Task: estimate the DFT (LDA) result for trigonal Zn3S2Te [#156].
Answer: average volume per atom 21.3 A^3/atom

Task: estimate the DFT (PBEsol) result for rhombohedral Co3PdSi4 [#146] ((10-10)-plane biaxial strain: -1%).
Answer: average volume per atom 11.2 A^3/atom

Q: What does MACE-MPA-0 (machine-learned potential) give for trigonal TiO2 [#152] ((0001)-plane biaxial strain: +3.6%)?
A: The average volume per atom is 20.5 A^3/atom.
Experimentally, unstrained TiO2 (P42/mnm) has a volume of 10.41 Å³/atom (diffraction).

Q: What does DFT (PBEsol) give for willemite-II Si3N4 [#220] ((001)-plane biaxial strain: -2%)?
A: The average volume per atom is 9.4 A^3/atom.
When unstrained Si3N4 (P63/m) is measured, the volume is 10.40 Å³/atom (295 K, diffraction).

Q: What does CHGNet 0.3.0 (machine-learned potential) give for orthorhombic W3O8 [#65] ((001)-plane biaxial strain: -1.5%)?
A: The average volume per atom is 11.8 A^3/atom.

Q: What does DFT (PBEsol) give for hexagonal WSi2?
A: The average volume per atom is 13.3 A^3/atom.
In the lab, WSi2 (I4/mmm) shows a volume of 13.48 Å³/atom (diffraction).

Task: estimate the PET-OMat-S (machine-learned potential) result for tetragonal CaTiB4C4 [#83] ((001)-plane biaxial strain: -3%).
Answer: average volume per atom 8.9 A^3/atom

Q: What does DFT (LDA) give for rhombohedral ScCdInO4 [#160] (at 10 gigapascals)?
A: The average volume per atom is 12.5 A^3/atom.

Task: estimate the DFT (PBE) result for tetragonal NaCuO [#139] (+1.5% [100] uniaxial strain).
Answer: average volume per atom 15.8 A^3/atom
Measurements on unstrained NaCuO (I4/mmm) find a volume of 15.27 Å³/atom (diffraction).

Task: estimate the DFT (LDA) result for orthorhombic ordered SnS0.4Se0.4Te0.2 [#44] ((010)-plane biaxial strain: +0.75%).
Answer: average volume per atom 26.1 A^3/atom

Task: estimate the DFT (LDA) result for trigonal ordered Ge0.25Si0.75 [#156].
Answer: average volume per atom 20.0 A^3/atom

Q: What does PET-OMAD-S (machine-learned potential) give for monoclinic CaAgZn [#12]?
A: The average volume per atom is 21.1 A^3/atom.

Task: estimate the DFT (PBE) result for Mn4SiGe3 [R3].
Answer: average volume per atom 13.0 A^3/atom

Task: estimate the DFT (LDA) result for Ba2TiVS6 [P-3m1] (-0.75% biaxial strain in the (11-20) plane).
Answer: average volume per atom 20.4 A^3/atom

Q: What does DFT (LDA) give for monoclinic TaVO5 [#10] (at 5 gigapascals)?
A: The average volume per atom is 11.4 A^3/atom.
Measurements on TaVO5 (Pnma) at ambient pressure find a volume of 16.19 Å³/atom (diffraction).

Q: What does DFT (PBEsol) give for orthorhombic ordered Na0.5Li0.5FeF3 [#38] (in the ferromagnetic phase)?
A: The average volume per atom is 10.7 A^3/atom.

Q: What does DFT (PBEsol) give for Sc3In2N5 [I4/mmm]?
A: The average volume per atom is 11.8 A^3/atom.

Task: estimate the MACE-MPA-0+D3(BJ) (machine-learned potential) result for Pb2ZrHfO6 [P4mm].
Answer: average volume per atom 14.6 A^3/atom

Task: estimate the DFT (PBEsol) result for hexagonal YP [#194].
Answer: average volume per atom 27.0 A^3/atom
In the lab, YP (Fm-3m) shows a volume of 22.69 Å³/atom (diffraction).

Q: What does revPBE give for Mg2SSe [P-4m2]?
A: The average volume per atom is 26.2 A^3/atom.

Q: What does DFT (PBE) give for ZrPtGe2 [Pmn21]?
A: The average volume per atom is 18.1 A^3/atom.

Q: What does EAM (force field) give for tetragonal TiNiCu2Al8 [#89]?
A: The average volume per atom is 16.7 A^3/atom.

Q: What does DFT (PBEsol) give for monoclinic HfTi2TaSi8 [#6]?
A: The average volume per atom is 14.7 A^3/atom.

Q: What does DFT (PBE) give for Mg3ZnCd2S3Se3 [Cm]?
A: The average volume per atom is 25.2 A^3/atom.

Task: estimate the PET-OMAD-S (machine-learned potential) result for hexagonal Ta2TiN3 [#187] (at 4 gigapascals).
Answer: average volume per atom 10.1 A^3/atom

Q: What does PBE+D3(BJ) give for trigonal Ga2AlAs3 [#156]?
A: The average volume per atom is 23.1 A^3/atom.

Q: What does DFT (PBE) give for orthorhombic Ta2O5 [#59] (-1.5% [010] uniaxial strain)?
A: The average volume per atom is 14.1 A^3/atom.
Experimentally, unstrained Ta2O5 (Pmmm) has a volume of 12.73 Å³/atom (diffraction).

Task: estimate the MACE-MPA-0 (machine-learned potential) result for monoclinic Co3Ni [#10].
Answer: average volume per atom 10.9 A^3/atom

Task: estimate the MACE-MPA-0 (machine-learned potential) result for SnO2 [C2/c].
Answer: average volume per atom 17.0 A^3/atom
As measured, SnO2 (P42/mnm) has a volume of 11.91 Å³/atom (diffraction).

Q: What does DFT (PBEsol) give for Cr3Si-type Nb3Si?
A: The average volume per atom is 16.2 A^3/atom.
Measurements on Nb3Si (Pm-3m) find a volume of 18.79 Å³/atom (diffraction).

Task: estimate the DFT (PBEsol) result for 8H-ZnS (at 2 gigapascals).
Answer: average volume per atom 18.8 A^3/atom
As measured, ZnS (8-layer polytype, P63mc) at ambient pressure has a volume of 19.71 Å³/atom (diffraction).

Q: What does PET-OMat-S (machine-learned potential) give for monoclinic ordered Hf0.5Ti0.5O2 [#12]?
A: The average volume per atom is 12.9 A^3/atom.